Calculated properties

PET-OMAD-S (machine-learned potential) run on ordered W0.5Mo0.5Se2, atomically thin sheet finished: formation energy = -0.6 eV per atom
HSE06@PBE run on Al2PAs in P3m1, -0.8% uniaxial strain along [0001] finished: computed band gap = 2.4 eV
DFT-PBE run on ZrNbN2 in P-6m2, -3% biaxial strain in the (0001) plane finished: lattice constant a = 2.978 Å, lattice constant c = 5.656 Å, density = 8.109 g/cm³, mean distance to the nearest neighbour = 2.207 Å, shortest distance from Nb to its first shell of neighbours = 2.186 Å, longest distance from Nb to its first shell of neighbours = 2.186 Å
DFT-PBE run on Sc in Fm-3m finished: density = 3.034 g/cm³, mean distance to the nearest neighbour = 3.265 Å, lattice constant a = 4.617 Å, mean distance from the Sc site to its 12 nearest neighbours = 3.265 Å; vs measured: a = 4.541 Å (diffraction); Sc (hex, P63/mmc): density = 2.99 g/cm³
r2SCAN+rVV10 run on Al3SbAs2 in I-4m2 finished: volume = 25 Å³ per atom
vdW-DF-C09 run on Pd2Ni6GeSi3 in Pm (remark: doubtful: it includes the strain energy of another functional's geometry) finished: formation energy = -0.5 eV per atom
CHGNet 0.3.0 (machine-learned potential) run on rhombohedral antimony, +2% biaxial strain in the (0001) plane, other dimensions held finished: energy relative to the unstrained cell = 0.774 meV/atom, mean in-plane stress, positive in tension = -0.199 GPa
DFT-PBE run on ordered In0.25Ga0.75N in Pm, No. 6, +2% uniaxial strain along [010], other dimensions held (remark: doubtful) finished: static dielectric constant = 14
DFT-r2SCAN run on KLaHf2O6 in Amm2 finished: electron effective mass = 0.66 electron masses
DFT-r2SCAN run on PbVCO in P3m1, No. 156, +2.25% shear strain between [1-100] and [0001] (remark: doubtful: it includes the strain energy of another functional's geometry) finished: energy relative to the unstrained cell = 0.196 meV/atom
rev-vdW-DF2 run on Fe3CoTe4 in P-4m2, +3% biaxial strain in the (001) plane finished: volume = 22 Å³ per atom
DFT-r2SCAN run on ordered Hf0.5Zr0.5Se3, atomically thin sheet, +3% biaxial strain in its plane (remark: doubtful) finished: ionization energy = 5.7 eV
r2SCAN+D3(BJ) run on molybdenum sulfide selenide (MoSeS) in C2/m, No. 12 finished: lattice constant a = 26.04 Å, lattice constant b = 3.235 Å, lattice constant c = 5.591 Å, density = 5.955 g/cm³, mean distance to the nearest neighbour = 2.440 Å, β of the conventional cell = 101.3 °
DFT (LDA) run on MgCd2S3 in P63mc, No. 186 finished: electron effective mass = 0.15 electron masses
AM05 run on MoCrB8 in C2/m finished: density of states within about 0.2 eV of the Fermi level = 0.100 states/eV per atom
mBJ run on Lu2ScAlO6 in I4/m, No. 87, at 16 GPa (remark: doubtful) finished: hole mass (harmonic mean over directions) = 1.450 m_e
DFT-PBEsol run on WMo3 in P2/m, +3% biaxial strain in the (001) plane, other dimensions held finished: mean distance to the nearest neighbour = 2.721 Å, shortest distance from W to its first shell of neighbours = 2.724 Å, longest distance from W to its first shell of neighbours = 2.802 Å
DFT-PBE run on In7AlN7As in Pm finished: density of states within about 0.4 eV of the Fermi level = 0.059 states/eV per atom
DFT-PBEsol run on aluminum selenide (Al2Se3) in R-3c, No. 167, on the lattice of Al2S3 finished: mean distance to the nearest neighbour = 2.371 Å, mean distance from the Se site to its 4 nearest neighbours = 2.413 Å
PBE+D3(BJ) run on zinc hexafluorostannate (ZnSnF6) in Pm, No. 6 finished: formation energy = -2.3 eV per atom
DFT-PBE run on Na2SO in P31m, No. 157 (remark: doubtful) finished: hole mass (harmonic mean over directions) = 2.901 m_e
DFT-HSE06 run on La2FeAlO6 in Fm-3m, No. 225 finished: largest spin moment on one atom = 4.000 μB
DFT-r2SCAN run on NbTiMo2Si8 in Pm, No. 6 finished: density of states within about 0.4 eV of the Fermi level = 0.463 states/eV per atom
PET-OMat-S (machine-learned potential) run on Ni3Co3Sn2 in Pmm2 finished: lowest optical phonon at the zone centre (negative if imaginary) = 95.76 cm⁻¹